First-principles data

We ran GGA-PBEsol on rhombohedral K5CuSb2 (space group #166) ((0001) plane strained biaxially by -2.4%) and found that its strain normal to the (0001) plane is 0.495 %.

We ran GGA-PBE on monoclinic WTi (space group #11) and found that its density of states within about 0.2 eV of the Fermi level is 1.184 states/eV per atom and its mean Fermi velocity is 3.358 10⁵ m/s.

We ran rev-vdW-DF2 on AlB5P6 (space group Amm2) and found that its volume is 17 Å³/atom.

We ran PBE+U on RbKCoF5 (space group C2/m) and found that its largest spin moment on one atom is 3.230 μB.

When cubic Co (space group #227) is calculated with EAM (force field), the volume is 12 Å³/atom. In the lab, Co (Fm-3m) shows a volume of 11.17 Å³/atom (diffraction).

When monoclinic ZrPbGeSiO8 (space group #3) is calculated with GGA-PBEsol, the mean electron mass is 0.36 m_e.

We ran r²SCAN on monoclinic ordered SrI0.25Br1.75 (space group #8) (same cell size and shape as Ca4IBr7) and found that its mean electron mass is 0.76 m_e.

We ran GGA-PBEsol on monoclinic La2ScAlO6 (space group #6) and found that its mean distance from the Al site to its 5 nearest neighbours is 1.894 Å.

We ran HSE06@PBE on monoclinic ordered Ta1.5Nb0.5O5 (space group #6) ((010) plane strained biaxially by -1.2%) and found that its theoretical band gap is 3.6 eV.

When a sheet of WTe2 (+1.5% biaxial strain in its plane) is calculated with GGA-PBEsol, the theoretical band gap is 0.0 eV.

When hexagonal WN (space group #187) (uniaxial strain ε = +1.6% along [1-100]) is calculated with GGA-PBE, the mean transverse strain is -0.382 %.

When BaPbZr2O6 (space group Pmm2) is calculated with PBEsol+U (remark: doubtful), the hole mass (harmonic mean over directions) is 1.692 m_e.

We ran rigid-ion Morse (force field) on trigonal Mg2ZnO3 (space group #164) (uniaxial strain ε = -0.5% along [0001]) and found that its volume is 9 Å³/atom.

When α-Li3N is calculated with GGA-PBE, the theoretical smallest direct gap is 1.268 eV.

We ran r²SCAN on orthorhombic Ag2PbGeTe4 (space group #40) and found that its lattice constant a is 11.19 Å, its lattice constant b is 11.45 Å, its lattice constant c is 7.928 Å, its density is 6.579 g/cm³, its mean distance to the nearest neighbour is 2.703 Å and its shortest distance from Pb to its first shell of neighbours is 3.135 Å.

We ran RPBE on orthorhombic In2AlN3 (space group #36) (uniaxial strain ε = -2% along [010]) and found that its energy relative to the unstrained cell is 3.209 meV/atom and its uniaxial stress, positive in tension is -3.518 GPa.